Within MACE-MPA-0 (machine-learned potential), TaV3Co4Ge4 (Pm) is found to have a volume of 13.3 Å³ per atom.
Within SevenNet-l3i5 (machine-learned potential), rhombohedral BaF6Os (R-3m) (under an applied pressure of 5 GPa) is found to have a volume of 14.4 Å³ per atom.
Within DFT (PBEsol), cubic CuNb3 (Pm-3n) is found to have a volume of 16.2 Å³ per atom.
orthorhombic Ga2GeO5 (Cmcm) was studied in r2SCAN meta-GGA, where its volume equals 10.8 Å³ per atom.
In4AlP4As (I-4m2) was studied in DFT (PBEsol), where its volume equals 24.8 Å³ per atom.
Within PET-MAD-S 1.6 (machine-learned potential), orthorhombic Cs2PbTe2 (Ibam) (ε_biax = -2.4% in the (001) plane) is found to have a volume of 49.4 Å³ per atom.
monoclinic ordered HgTl2Se0.5S0.5 (P2/m) was studied in MACE-MPA-0 (machine-learned potential) (remark: doubtful: it relaxed to a cell whose proportions differ from the given one's by over 8%), where its volume equals 35.6 Å³ per atom.
Within DFT (PBEsol), monoclinic AsBiSb2Sc4 (P2/m) is found to have a volume of 23.7 Å³ per atom.
Within HSE06 hybrid DFT, cubic K2O6TaZr (Fm-3m) (ε_biax = +1.5% in the (001) plane) is found to have a volume of 13.9 Å³ per atom.
Within PET-MAD-S 1.6 (machine-learned potential), monoclinic Br2Pb3Te2 (C2/m) is found to have a volume of 38.7 Å³ per atom.
Within rVV10, monoclinic C4H3BrN2 (P2_1/c) (under an applied pressure of 3 GPa) is found to have a volume of 10.5 Å³ per atom. In experiments on C4H3BrN2 (P21/c) at ambient pressure, the volume is 12.61 Å³/atom (193 K, diffraction).
Within r2SCAN meta-GGA, monoclinic Hf3Mo4N7 (C2/m) is found to have a volume of 10.9 Å³ per atom.
Within r2SCAN meta-GGA, trigonal Cu3In4Ni5 (P3m1) (under an applied pressure of 8 GPa) is found to have a volume of 13.2 Å³ per atom.
Within PET-MAD-S 1.6 (machine-learned potential), tetragonal Ag3BiSe4 (I-42m) (ε_biax = -2.4% in the (001) plane) is found to have a volume of 28.3 Å³ per atom.
Within r2SCAN meta-GGA, monoclinic Ge3Ti2Zr2 (C2/m) is found to have a volume of 20.4 Å³ per atom.
CrV2WN4 (P-6m2) (P-6m2 order with 18% unlike pairs) was studied in r2SCAN meta-GGA, where its volume equals 8.9 Å³ per atom.
Sr2PtPd3Ga4 (P-4m2) was studied in r2SCAN meta-GGA, where its volume equals 19.9 Å³ per atom.
Within EAM (force field), hexagonal Co3FeNi3 (P6_3/m) (ε_biax = -3.6% in the (0001) plane) is found to have a volume of 10.5 Å³ per atom.
FeNi3 (I4/mmm) was studied in DFT-LDA (remark: not the ground state; doubtful), where its volume equals 10.2 Å³ per atom. Measurements on FeNi3 (Pm-3m) find a volume of 11.14 Å³/atom (diffraction).
Within DFT (PBEsol), trigonal Cs2I6LiV (P-3m1) (under uniaxial strain of +1% in the [0001] direction) is found to have a volume of 37.8 Å³ per atom.
Within PET-OMAD-S+D3(BJ) (machine-learned potential), tetragonal sodium hydrogen selenide (P4/nmm) is found to have a volume of 18.9 Å³ per atom.
Within DFT (PBEsol), tetragonal AlIr3 (I4/mcm) is found to have a volume of 13.9 Å³ per atom.
CdAl4As2P2S (Pm) (+0.75% biaxial strain in the (001) plane) was studied in DFT (PBEsol), where its volume equals 22.4 Å³ per atom.
trigonal ordered Zn2Sn0.5Si0.5O4 (P3m1) was studied in optPBE-vdW, where its volume equals 12.1 Å³ per atom.